First-principles data

Compound	Symmetry	System	Functional	Result	lab value
intermetallic TaMo	Pm$\bar{3}$m	at the lattice parameters of WMo	DFT (LDA)	elastic constant C$_{44}$ 95.91 GPa; isotropic Poisson ratio (VRH) 0.336; v$_L$ (polycrystal) 5.541 km s⁻¹; polycrystalline transverse sound velocity 2.751 km s⁻¹; Debye characteristic temperature from elastic data 371.4 K	-
Ga$_3$NP$_2$	P3m1	-	PET-OMAD-S (machine-learned potential)	bulk modulus B 96 GPa	-
antifluorite Na$_2$Se	Fm$\bar{3}$m	+3% strain applied along the [001] axis	PET-OMAD-S (machine-learned potential)	average volume per atom 26 Å³/atom	unstrained Na2Se (Fm-3m): volume = 26.31 Å³/atom (diffraction)
CoNiSi2	P4/mmm	-	DFT-PBEsol	ab-plane ρ × λ 8.254 10⁻¹⁶ Ω m²; c-axis resistivity scaling figure of merit (ρ$_{0λ}$) 10.48 10⁻¹⁶ Ω m²	-